Simulation summary

Experiment gives CaSiO3 (P-1) a volume of 13.23 Å³/atom (diffraction). We ran r²SCAN+rVV10 on breyite (CaSiO$_{3}$) (#2) and found that its V/N is 12 Å³ per atom.
In the lab, TiHg (P4/mmm) shows a volume of 18.29 Å³/atom (diffraction). When tetragonal TiHg (#123) is calculated with r²SCAN, the V/N is 19 Å³ per atom.
In the lab, EuPdH3 (Pm-3m) shows a volume of 10.98 Å³/atom (diffraction). We ran r²SCAN on cubic perovskite EuPdH$_{3}$ and found that its V/N is 11 Å³ per atom.
We ran r²SCAN on rhombohedral Pd$_{3}$Tl$_{2}$S$_{2}$ (#166) and found that its V/N is 20 Å³ per atom.